Computed values

Formula & Space group & Case & Functional & Result & experimental value \\
\hline
CdZn19Sn20N40 & P1 & - & hybrid DFT (HSE06) & net spin moment 0.00 μ_B/atom & - \\
monoclinic Ba₄As₂Se & Cc & neutral Se vacancy (V(Se)) & DFT (r2SCAN) & vacancy-induced change in total magnetic moment 0.00 μ_B & - \\
FeSbO4 & I41md & elements: metals & r2SCAN+U & minimum site-exchange energy of two unlike atoms 0.37 eV & - \\
monoclinic Sr₂Cu₂CdTiS₆ & P2₁/c & - & DFT (r2SCAN) & calculated density 4.54 g/cm^3; energy relative to the most stable decomposition products 47 meV per atom; E_coh 4.27 eV/atom & - \\
monoclinic ZrVReO₈ & P2₁ & - & r2SCAN+rVV10 & ΔHf -2.43 eV/atom & - \\
tetragonal Cs₅Ac₅Ta₆Nb₄O₃₅ & P4 & - & DFT (r2SCAN) & calculated density 7.18 g/cm^3; energy relative to the most stable decomposition products -2 meV per atom; E_coh 6.69 eV/atom & - \\
monoclinic InPaO₄ & P2/c & neutral O vacancy (V(O)) & DFT (r2SCAN) & vacancy-induced change in total magnetic moment 0.00 μ_B & - \\
rhombohedral RbFe(CO₃)₂ & R3 & - & r2SCAN+U+rVV10 & cell volume per atom 13.4 Å³/atom & - \\
tetragonal NbVO₅ & P4/n & (001)-oriented surface & DFT (r2SCAN) & ionization energy 9.02 eV & - \\
orthorhombic HfTa₂O₇ & Pnna & - & DFT (r2SCAN) & modulus of elasticity in shear 72 GPa; Young's modulus 187 GPa & - \\
tetragonal CsLiWS₄ & I4̄ & - & HSE06+D3 & calculated band-gap energy 2.80 eV & - \\
Li2Rh2ZnAl2Si & P-4m2 & - & DFT (r2SCAN) & net spin moment 0.00 μ_B/atom & - \\
rhombohedral InHf₄S₈ & R3̄m & - & DFT (r2SCAN) & net spin moment 0.00 μ_B/atom & - \\
rhombohedral La₄Ti₃O₁₂ & R3̄ & - & r2SCANh & calculated band-gap energy 4.34 eV & band gap = 3.9 eV (powder, diffuse reflectance) \\
WNi5Cu3 & Pmm2 & (001) surface & DFT (r2SCAN) & H₂O adsorption energy ΔE_ads in the molecular state from r2SCAN -0.57 eV & - \\
monoclinic Ni₃Mn₂Mo₃N₈ & Cm & - & DFT (r2SCAN) & calculated density 7.59 g/cm^3; energy relative to the most stable decomposition products 48 meV per atom; E_coh 5.09 eV/atom; total density of states (TDOS) at EF 0.09 per eV per atom & - \\